formula; space group; functional; remark; volume [Å³ per atom]; measured
gray As; R-3m; SCAN; -; 21.9; volume = 21.33 Å³/atom (78 K, diffraction)
C15 NdIr2; -; vdW-DF2; -; 20.6; volume = 18.33 Å³/atom (diffraction)
Heusler Ni2NbGa; Fm-3m; r2SCAN-L; -; 13.2; -
orthorhombic OsB2; Pmmn; HSEsol; -; 8.9; volume = 9.18 Å³/atom (diffraction)
Cd3As2; I41/acd; rev-vdW-DF2; -; 26.1; volume = 25.36 Å³/atom (100 K, diffraction)
Tl4Nb2S11; P-1; revTPSS; -; 26.3; volume = 25.44 Å³/atom (diffraction)
LaCoGe3; I4mm; DFT-LDA; -; 17.6; volume = 18.67 Å³/atom (diffraction)
CsIO3; R3m; RPBE; -; 26.6; volume = 20.37 Å³/atom (296 K, diffraction)
Bi2Fe4O9; Pbam; vdW-DF2; -; 14.7; volume = 13.34 Å³/atom (diffraction)
InSb (indium antimonide); -; MS2; -; 35.0; volume = 33.98 Å³/atom (diffraction)
ThSi2; P6/mmm; hybrid DFT (HSE06); -; 20.2; volume = 20.38 Å³/atom (diffraction)
YCl3 (yttrium chloride); C2/m; revPBE+D3; -; 29.6; volume = 31.05 Å³/atom (diffraction)
rhombohedral Bi2Se3; R-3m; PET-OMATPES (a learned potential that was trained on r2SCAN), at its own relaxed structure and not DFT's; -; 30.3; volume = 28.38 Å³/atom (diffraction)
full-Heusler Ni2TiSn; -; optB86b-vdW; -; 14.0; volume = 14.11 Å³/atom (diffraction)
K2Mo3O10; C2/c; RPBE; it relaxed far from the starting structure; 19.6; volume = 16.02 Å³/atom (diffraction)
PbCuAsS3; Pmn21; r2SCAN0; -; 23.2; volume = 22.44 Å³/atom (diffraction)
eitelite Na2Mg(CO3)2; -; rVV10; -; 10.6; volume = 10.54 Å³/atom (diffraction)
Ba2HgS5 (barium mercury sulfide); Pnma; hybrid DFT (HSE06); -; 28.2; volume = 27.67 Å³/atom (293 K, diffraction)
rock-salt EuSe; -; PBEsol, at 300 K with vibrations, on the crystal relaxed again in that; -; 27.0; volume = 29.66 Å³/atom (diffraction)
2-MnP4; -; vdW-DF-cx; -; 14.3; volume = 14.61 Å³/atom (diffraction)
RbTi2(PO4)3; R-3c; AM05; -; 13.3; volume = 12.97 Å³/atom (295 K, diffraction)
SrO2; I4/mmm; BEEF-vdW; -; 14.8; volume = 13.76 Å³/atom (diffraction)
full-Heusler Fe2MnSi; -; revPBE+D3; -; 10.5; volume = 10.92 Å³/atom (diffraction)
Sr-åkermanite (Sr2MgSi2O7); P-42_1m; r2SCAN0; -; 13.6; volume = 13.81 Å³/atom (293 K, diffraction)
NdB6 (neodymium boride); Pm-3m; DFT (r2SCAN); -; 10.1; volume = 10.05 Å³/atom (diffraction)
RbSb (rubidium antimonide); P2_12_12_1; DFT (PBEsol); -; 41.8; volume = 42.17 Å³/atom (diffraction)
demicheleite-(Cl) (BiSCl); -; BEEF-vdW; -; 29.6; volume = 25.79 Å³/atom (diffraction)
delafossite LaCuO2; -; HSEsol; -; 17.6; volume = 18.10 Å³/atom (diffraction)
ZrB12 (zirconium boride); Fm-3m; B3LYP; -; 7.8; volume = 7.81 Å³/atom (140 K, diffraction)
rock-salt VN; -; BLYP; -; 9.1; volume = 8.79 Å³/atom (diffraction)
pyrite FeS2; Pa-3; vdW-DF3-opt2; -; 13.0; volume = 13.24 Å³/atom (diffraction)
B3 BeSe; -; r2SCAN+D4; -; 17.0; -